formula & space group & functional & mean atomic volume [A^3/atom] & observed \\
\hline
Cl & Cmce, no. 64 & rev-vdW-DF2 & 26 & volume 29.12 Å³/atom (160 K, diffraction) \\
rhombohedral Cr$_{2}$S$_{3}$ & - & r²SCAN & 17 & - \\
Co$_{2}$P$_{3}$O$_{10}$ & P$\bar{1}$, no. 2 & r2SCAN+U+rVV10 & 12 & - \\
Ti$_{2}$Si & P$\bar{6}$2m, no. 189 & r²SCAN & 16 & - \\
Ti$_{5}$BaO$_{11}$ & P2$_{1}$/c, no. 14 & r2SCAN+U & 12 & volume 11.77 Å³/atom (diffraction) \\
CrCu$_{6}$O$_{8}$ & Fm$\bar{3}$m, no. 225 & r2SCAN+U+rVV10 & 12 & - \\
Sc$_{2}$BaSi$_{3}$O$_{10}$ & P2$_{1}$/m, no. 11 & r²SCAN & 12 & volume 12.37 Å³/atom (diffraction) \\
BeCaSi$_{2}$As$_{4}$ & I$\bar{4}$, no. 82 & r²SCAN & 23 & - \\
SrCa2P2 & P-3m1 & r2SCAN+rVV10 & 28 & - \\
inverse perovskite TlCa$_{3}$N & - & r²SCAN & 24 & - \\
Mg3N2 & P-3m1 & r²SCAN & 11 & - \\
V$_{2}$CuO$_{6}$ & P$\bar{1}$, no. 2 & HSEsol & 12 & - \\
BeK$_{4}$As$_{2}$ & R$\bar{3}$m, no. 166 & r2SCAN+rVV10 & 34 & volume 34.33 Å³/atom (diffraction) \\
AlLu$_{3}$O$_{6}$ & R$\bar{3}$, no. 148 & PBEsol & 12 & - \\
Ca6HfSe8 & Fm-3m & r2SCAN+rVV10 & 27 & - \\
CuY$_{2}$Ge$_{4}$O$_{12}$ & P$\bar{1}$, no. 2 & r2SCAN+U & 13 & - \\